CaNbO3(1 1 0) surface (Pnma); r2SCAN; specific surface energy: 1.4 J/m^2
H2Si2O3 (P321); r2SCAN+D4; density ρ: 1.74 g/cm3 [experimental value: H2Si2O3 (R-3): density = 1.88 g/cm³ (293 K)]
Cs2BaSrH6(1 1 0) surface (P2_1/c); r2SCAN; specific surface energy: 0.3 J/m^2
LiB6C (Cmce); r2SCAN; formation enthalpy: -0.3 eV/atom
CsZr2OTe2 (P4/mmm); r2SCAN+rVV10; K_0: 49 GPa
Mo2Te3(0 0 1) surface (C2/m); rev-vdW-DF2; WF: 4.4 eV
Cs4Cu3AuSi4S12 (C2); r2SCAN+rVV10; mean atomic volume: 27 Å^3/atom
KPb7Mo8O32(0 0 1) surface (P-4); r2SCAN; fluorine adsorption energy calculated with the r²SCAN functional: 1.27 eV
SrMo2O7 (P-1); r2SCAN; computed band-gap energy: 2.3 eV
Zr7C3O6 (P-31m); r2SCAN; density ρ: 5.93 g/cm3; signed distance to the hull of all other phases (positive above): 97 meV/atom; crystal binding energy relative to isolated atoms: 7.41 eV/atom; DOS at E_F: 0.25 per eV per atom
β-GaSe(0001) surface; r2SCAN+rVV10; semilocal electron affinity χ = E_vac − E_C: 3.85 eV; ionization potential (semilocal DFT): 5.13 eV [experimental value: GaSe (P-6m2): ionisation energy = 5.4 eV (ultraviolet photoemission in ultrahigh vacuum); GaSe (phase not stated): electron affinity = 3.35 eV]
Al3NbO4(PO4)2 (C2); r2SCAN; computed smallest direct gap: 5.70 eV
Pt8PSe7 (R3m); r2SCAN; density ρ: 10.97 g/cm3; signed distance to the hull of all other phases (positive above): 79 meV/atom; crystal binding energy relative to isolated atoms: 4.51 eV/atom; DOS at E_F: 0.41 per eV per atom
CoNiPt4 (P3m1); r2SCAN; density ρ: 17.64 g/cm3; signed distance to the hull of all other phases (positive above): 55 meV/atom; crystal binding energy relative to isolated atoms: 5.44 eV/atom; DOS at E_F: 0.79 per eV per atom
BaCa2Zn3Te2O12 (I4_1/acd); HSE06; computed smallest direct gap: 3.96 eV
LaFe2P2 (I4/mmm); r2SCAN; formation enthalpy: -0.9 eV/atom